Within DFT-PBEsol, MgPbSnS3 (P3m1) is found to have a C44 of 45.60 GPa, a νH of 0.286, a longitudinal wave velocity of the polycrystalline aggregate of 4.441 km/s, an isotropic aggregate VS of 2.429 km/s and a Debye temperature ΘD from the average sound velocity of 286.2 K.
Within DFT-PBEsol, Cu₂NiSn (P4/nmm, #129) is found to have a density of electronic states g(E) within roughly 0.2 eV on either side of the Fermi level of 0.450 states/eV per atom, a Hill shear modulus of 41.24 GPa, a Hill-averaged Young's modulus of 113.3 GPa, a C11 of 202.0 GPa, a C12 of 102.0 GPa and a C13 of 143.7 GPa.
Mn₂FeIr₂CoAl₂ (P4̄m2, #115) was studied in PBEsol+SOC, where its density of electronic states g(E) within roughly 0.2 eV on either side of the Fermi level equals 0.723 states/eV per atom, its maximum local spin moment equals 2.812 μB and its maximum absolute local orbital moment equals 0.079 μB.
Na₂ScAsSe₂S₂ (P2/m, #10) (constrained to the Na₂ScSbSe₂S₂ lattice) was studied in MS2, where its computed smallest direct gap equals 1.660 eV.
Within RPA@r2SCAN, CsYS₂ (R3̄m, #166) is found to have a ΔHf of -2.2 eV atom⁻¹.
Within DFT-r2SCAN, Zr₃Pt₄Ge₄ (Immm, #71) (constrained to the Zr₃Ni₄Ge₄ lattice) is found to have a computed E_gap of 0.0 eV.
Within DFT-PBEsol, Zr2CoPtCu2Ga2 (P-4m2) is found to have a ΔHf of -0.5 eV atom⁻¹.
When CoSi (P213) is measured, the Debye temperature is 625 K (single crystal, from elastic constants, from measured low-temperature elastic constants). B2 CoSi was studied in DFT-r2SCAN (remark: doubtful: the cell is unstable against strain in DFT), where its longitudinal wave velocity of the polycrystalline aggregate equals 6.973 km/s, its isotropic aggregate VS equals 3.541 km/s and its Debye temperature ΘD from the average sound velocity equals 538.8 K.
Within DFT (LDA), C₄H₆ (C2/m, #12) (ε_biax = -2.25% in the (001) plane) (remark: doubtful) is found to have a directionally averaged hole effective mass (harmonic mean) of 0.839 m_e.
Au₄Sn₂BiSb (P2, #3) was studied in PET-MAD-S 1.6 (machine-learned potential), where its cell volume per atom equals 24 Å3/atom.
Sr₂FeNbO₆ (C2/m, #12) (+2.4% uniaxial deformation along [010], cell otherwise fixed) was studied in MS-PBEl (remark: not the ground state), where its density of electronic states g(E) within roughly 0.2 eV on either side of the Fermi level equals 0.478 states/eV per atom, its electron spin polarization in an energy window around EF equals -28.45 % and its maximum local spin moment equals 1.936 μB.
Ag₂HgSnS₂Se₂ (P1, #1) (P1 configuration, 67% heteroatomic pairs) was studied in MACE-MPA-0 (machine-learned potential), where its cell volume per atom equals 27 Å3/atom.